Computed values

Formula & Space group & experiment & Method & Result \\
\hline
InGaAl2P4 & Cm & - & DFT (PBEsol) & minimum interatomic distance 2.339 angstrom \\
Fe$_3$Ni$_2$ & #12 & Fe0.6Ni0.4 (alloy, Fm-3m): saturation moment per atom 1.8 μB (experimental value quoted from Swartzendruber et al.) & DFT (PBEsol) & net spin moment 1.8 μB per atom \\